Simulation summary

Compound	Symmetry	Case	Functional	Result	experimental value
tetragonal Ga$_4$Sb$_2$SnTe	I$\bar{4}$2m	-	DFT-r2SCAN	phonon thermal conductivity κ$_{ph}$ in the direction where it is highest, from the Boltzmann equation with r2SCAN at 300 K 14.17 W/mK	-
rhombohedral Ba$_3$O$_9$Sc$_4$	R$\bar{3}$	-	DFT-r2SCAN	calculated minimum direct energy gap 4.23 eV	-
orthorhombic AlO$_3$Sb	Pcca	-	DFT-HSE06	calculated E$_g$ 3.12 eV	-
PrInO3	Pnma	-	DFT-r2SCAN	mean atomic volume 13.9 Å³ per atom	-
orthorhombic BiClF$_2$	Cmcm	-	r²SCAN+rVV10	E$_f$ -2.18 eV atom⁻¹	-
Ba2Si5N8	Pmn21	(100) surface	DFT-r2SCAN	surface formation energy 1.76 J m⁻²	-
CaSb2Te4	R-3m	-	r²SCAN with independent particles and HSE06's gap, at long wavelengths	Δn(ω→0) in the IPA 0.431; index of refraction n(λ → ∞) at the independent-particle level 4.60	-
α-AlLiO$_2$	-	temperature: 300, carriers: electrons, doping: 19	DFT-r2SCAN	best-to-worst-axis S²σ ratio at 300 K from AMSET, at the electron concentration that maximizes the best-axis S²σ 1.4; peak dimensionless figure of merit for electron carriers at 300 K with an assumed phonon thermal conductivity κ$_{ph}$ 0.13; conduction-band deformation potential 10.2 eV; electronic contribution to the dielectric constant as entered in AMSET 2.9; static relative permittivity supplied to AMSET 11.2	-
cubic BHf$_4$N$_3$	Pm$\bar{3}$m	-	DFT-r2SCAN	bulk modulus K 251 GPa	-
HfSnO4	I41/amd	-	DFT-r2SCAN	mean atomic volume 13.0 Å³ per atom	-
triclinic O$_7$P$_4$S	P$\bar{1}$	-	at 0 K, the Pockels tensor	largest linear electro-optic coefficient at constant strain 0.00 pm/V; maximum clamped electro-optic figure of merit n³r/ε (ε along the field) 0.00 pm/V; largest n³r at constant strain 0.00 pm/V	-
ZnIn2SnO6	R3	temperature: 300	DFT-HSE06	lattice thermal conductivity (LTC) along the highest-LTC direction, HSE06-BTE, 300 K 7.21 W/mK; orientation-averaged phonon thermal conductivity at 300 K excluding phonon-isotope scattering (BTE with the HSE06 hybrid functional) 6.81 W/mK; 4ph share of the total scattering rate of heat-carrying phonons at 300 K (HSE06 phonon BTE) 9.1 %; mean free path above which phonons carry half of the heat at 300 K (Boltzmann transport, HSE06) 57.4 nm; a-axis lattice thermal conductivity at 300 K (BTE, HSE06) 7.21 W/mK; phononic thermal conductivity κ$_{ph}$ parallel to the crystallographic b axis at 300 K from the BTE at the HSE06 level 7.21 W/mK	-
Mn	Im-3m	-	DFT-r2SCAN	shear modulus μ 54 GPa; E-modulus 132 GPa	Mn (I-43m): Young's modulus = 208 GPa; Mn (α, cubic, I-43m): shear modulus = 78 GPa
orthorhombic ScSe$_3$Y	Pnma	-	DFT-r2SCAN	ε$_∞$ (r2SCAN) 8.46	-
orthorhombic GeMg$_2$N$_4$Sn	Pmn2$_1$	-	r²SCANh	calculated minimum direct energy gap 2.69 eV; calculated band gap including spin-orbit coupling 2.69 eV; density 4.86 g/cm³; E$_{hull}$ (compound itself excluded from the hull) 19 meV per atom	-
Sc4CoZn3	P4/mmm	-	r²SCAN, from the optical spectrum	plasma frequency ω$_p$ of the free electrons 3.76 eV	-
tetragonal O$_5$SiSr$_3$	I4/mcm	-	DFT-r2SCAN	mean atomic volume 14.2 Å³ per atom	O5SiSr3 (P4/ncc): volume = 14.44 Å³/atom (diffraction)
tetragonal NbNi$_4$	I4/m	-	DFT-r2SCAN	hyperbolic bandwidth 0.00 eV; CIELAB chroma 5; L* 81; CIE a* 3; b* (yellowness/blueness) -4; minimum plasma energy over polarizations 2.95 eV	-
orthorhombic Au$_3$Ga$_8$Tb$_3$	Immm	-	DFT-r2SCAN	mean atomic volume 18.7 Å³ per atom	-
orthorhombic CoTc$_2$(151) surface	Cmcm	-	DFT-r2SCAN	work function φ 4.57 eV	-
In4AsP3	Amm2	-	HSE06, on the structure from r²SCANh, of the electrons alone, at long wavelengths	n (HSE06) 3.105; HSE06 birefringence 0.005	-
rhombohedral Cd$_4$Te$_5$Zn	R3m	-	Boltzmann transport with scattering in proportion to the density of states (r²SCAN's bands fitted to HSE06's, with spin-orbit coupling)	p-type Seebeck coefficient S (p = 10²¹ cm⁻³, T = 600 K, τ⁻¹ ∝ DOS) 21 μV/K	-
orthorhombic FGaO	Pmn2$_1$	-	DFT-HSE06	calculated minimum direct energy gap 4.11 eV; calculated band gap including spin-orbit coupling 4.11 eV	-
tetragonal Al$_5$HfTi$_2$	I4/mmm	-	DFT-r2SCAN	net magnetization 0.00 μB/atom	-